Simulation summary

Calculations on intermetallic Ca2Rh2In7Sn in P1, No. 1 (close pair) with PBEsol (remark: doubtful) yield a defect–defect interaction energy (negative if attractive) of 0.215 eV.
With HSE06, we obtain for CoB in Pnma a cell volume per atom of 7.4 Å3/atom. In experiments on CoB (Pnma), the volume is 7.86 Å³/atom (diffraction).
Calculations on Mo substituting for V in NbV2C in Cmcm (1 in 12) with LDA yield a mean density of states in a window of roughly ±0.4 eV centred on EF of 0.510 states/eV per atom.
Calculations on SrLa7 in Immm with PBEsol yield a mean density of states in a window of roughly ±0.2 eV centred on EF of 1.559 states/eV per atom, a Voigt–Reuss–Hill shear modulus of 13.38 GPa, a polycrystalline Young's modulus (Hill) of 33.96 GPa, a Hill-averaged Poisson ratio of 0.269, an aggregate compressional wave velocity VP of 2.635 km s⁻¹ and a transverse sound velocity vt of the polycrystalline aggregate of 1.482 km s⁻¹.
Calculations on intermetallic Ca3Cu4 in R-3, No. 148 with HSE03 yield a mean density of states in a window of roughly ±0.4 eV centred on EF of 0.404 states/eV per atom.
With r2SCAN, we obtain for InSb3S6 in Cmc21, No. 36 a calculated lowest direct bandgap of 1.678 eV.
With N12, we obtain for the (11-20) surface of Mg2Zn3S4Te in R3m, No. 160 (5.9 Å film) an ionisation energy of 5.49 eV.
With r2SCAN, we obtain for Mn6Co5Ge in Cmmm (remark: without LO-TO splitting) a highest Γ-point phonon frequency of 305 1/cm.
With HSE06, we obtain for Sr2ScRuO6 in C2/m (remark: not the ground state) a calculated largest eigenvalue gap in the neighborhood of the Fermi level of 1.928 eV, a calculated gap between the highest occupied and lowest unoccupied levels of 1.928 eV and a largest local spin magnetic moment μ_spin of 2.147 Bohr magnetons. When Sr2ScRuO6 (P21/c) is measured, the ordered moment is 1.97 μB (for Ru, 3 K, neutron powder diffraction).
Calculations on Pt substituting for Ir in intermetallic IrSn in P-3m1, No. 164 (1 in 18) with PBEsol yield a substitutional energy of -0.94 eV.
Calculations on the (100) surface of ZrIrPtZn in I-4m2 (8.2 Å film) with r2SCAN yield a mean density of states in a window of roughly ±0.2 eV centred on EF of 0.588 states/eV per atom.
With PBEsol, we obtain for the (100) surface of hafnium germanide Hf2Ge in I4/mcm, No. 140 (9.8 Å film) a mean density of states in a window of roughly ±0.2 eV centred on EF of 0.700 states/eV per atom.
With r2SCAN, we obtain for the (001) surface of gallium(III) antimonide (GaSb) in P42/mnm, No. 136 (6.5 Å film) (remark: doubtful: the gap is so narrow that the bands may be crossed or inverted) a calculated lowest direct bandgap of 0.475 eV. As measured, bulk GaSb (F-43m) has a band gap of 0.8 eV (80 K, optical absorption edge).
With r2SCAN, we obtain for the (001) surface of intermetallic Mg5In6Al in Immm, No. 71 (13.6 Å film) an E_surf of 0.62 J m⁻².
Calculations on the (110) surface of intermetallic Ca5Mg in P4/mmm, No. 123 (5.6 Å film) with HSE06 (remark: doubtful: it includes the strain energy of another functional's geometry) yield an E_surf of 0.48 J m⁻².
Calculations on the (100) surface of lanthanum cobalt nickel phosphide LaCoNiP2 in I-4m2, No. 119 (5.7 Å film) with PBEsol (remark: doubtful) yield a largest local spin magnetic moment μ_spin of 0.000 Bohr magnetons.